DFT results

Crystal & Space group & Case & Theory & Remark & Calculated band gap [eV] & observed \\
\hline
LaBiAl2O6 & I-42m & +1.5% uniaxial strain along [100] & DFT-LDA & - & 2.27 & - \\
Ga3AlO6 & Cm & at 4 GPa & DFT-LDA & - & 2.58 & Al0.5Ga1.5O3 (alloy, monoclinic beta, C2/m): band gap 5.15 eV (film, XPS energy loss onset) \\
tetragonal calcium dichloride & - & pressure: 6 GPa & GW (G0W0 from PBE) & - & 8.69 & CaCl2 (Pnnm) at ambient pressure: band gap 10.5 eV (single crystal, XPS and quantum yield) \\
hexagonal GeSe (germanium(II) selenide) & P63mc & - & HSEsol & - & 1.25 & GeSe (orthorhombic distorted rocksalt, Pnma): band gap 1.1 eV \\
monoclinic WSnS3Te & P21/m & - & vdW-DF-C09 & - & 0.00 & - \\
Cr2OSCl2 & Pmm2 & on the lattice of Cr2OSBr2 & rev-vdW-DF2 & - & 0.32 & - \\
trigonal HfPI & P3m1 & - & GW (G0W0 from LDA) & - & 2.15 & - \\
hexagonal SrInP & P-6m2 & - & GGA-PBEsol & - & 0.00 & - \\
BSb & - & sheet & r²SCAN & - & 0.45 & - \\
monoclinic GeSiS2Se2 & C2 & ordered C2 structure with 50% unlike-atom pairs & HSE06+D3(BJ) & - & 2.81 & - \\
trigonal Ti2Pb3C3Sn2 & P3m1 & - & GGA-PBEsol & - & 0.00 & - \\
SiGe & P3m1 & +3% biaxial strain in the (0001) plane, other dimensions held & GGA-PBEsol & doubtful: the gap is so narrow that the bands may be crossed or inverted & 0.09 & Si0.5Ge0.5 (alloy, amorphous): optical gap 1.45 eV (film, hydrogenated a-Si,Ge:H, about 50 at.% Ge, glow discharge, Tauc plot) \\